Simulation summary

CoFe5Mn2 [R3m] was studied in DFT (PBEsol), where its formation energy from the elements equals 0.04 eV/atom.
Experiment gives TiSr2O4 (I4/mmm) a band gap of 3.33 eV (Ruddlesden-Popper n=1 layered perovskite, tetragonal, powder, UV-Vis diffuse reflectance). Ruddlesden-Popper TiSr2O4 was studied in DD-r2SCANH, where its computed largest energy gap near the Fermi level equals 4.306 eV and its computed E_gap (HOMO-LUMO) equals 4.306 eV.
A vanadium-for-tin substitution in SnCd2Se4 [I-4] (site fraction 1/5) was studied in r2SCAN meta-GGA, where its M_tot per cell equals 1 μB and its maximum atom-resolved spin moment equals 1.095 μB.
Cu2BeGeS4 [C2] was studied in r2SCAN meta-GGA, where its hole eff. mass (directional harmonic avg.) equals 0.540 m₀ and its median optical transition energy equals 5.460 eV.
Within HISS, AuK2Br4 [P4/mmm] is found to have an electronic density of states near the Fermi level (within about 0.4 eV) of 0.297 states/eV per atom.
The neutral S_N defect (site 2 of 3) in VS2N3Br2 [P-1] (32-atom simulation cell) was studied in rVV10, where its M_tot per cell equals 1 μB.
SnReS4 [Pmma] was studied in rev-vdW-DF2, where its electronic density of states near the Fermi level (within about 0.4 eV) equals 0.389 states/eV per atom.
PbMgBr4 [P2/m] was studied in r2SCAN+rVV10, where its average volume per atom equals 30.8 Å3/atom.
Within DD-r2SCANH, TiSn3S8 [P3m1] is found to have a computed largest energy gap near the Fermi level of 1.559 eV and a computed E_gap (HOMO-LUMO) of 1.559 eV.
Within SOGGA, the I_Se defect in CeSeH [P63/mmc] (site fraction 1/8) is found to have an electronic density of states near the Fermi level (within about 0.4 eV) of 2.172 states/eV per atom, an electron spin polarization in an energy window around EF of 73.24 %, a M_tot per cell of 8.233 μB and a maximum atom-resolved spin moment of 0.901 μB.
Within DFT (PBEsol), a neutral K vacancy (9-fold site) in K7TaAs4 [Pmn21] (24-atom cell, from the pure elements) is found to have an E_form of 0.99 eV.
Cr7V6 [R-3m] was studied in optB88-vdW, where its electronic density of states near the Fermi level (within about 0.4 eV) equals 1.139 states/eV per atom.
Within r2SCAN meta-GGA, the Ti_Nb defect (site 3 of 3) in Nb3CaO8 [P1] (site fraction 1/9) is found to have an electronic density of states near the Fermi level (within about 0.4 eV) of 0.168 states/eV per atom, an electron spin polarization in an energy window around EF of 50.89 %, a M_tot per cell of 1.964 μB and a maximum atom-resolved spin moment of 0.382 μB.
Within PET-OMAD-S (machine-learned potential), YSbS3 (010) [P21/m] (8.1 Å thick layer) is found to have a surface energy σ of 0.56 J m⁻².
Within WC, BiSnSe3 [P21/m] is found to have an electronic density of states near the Fermi level (within about 0.2 eV) of 0.388 states/eV per atom.
Within MS-B86bl, the (110) surface of NiBiTe [Pmn21] (12.7 Å film) (remark: doubtful: it includes the strain energy of another functional's geometry) is found to have a surface energy σ of 0.42 J m⁻².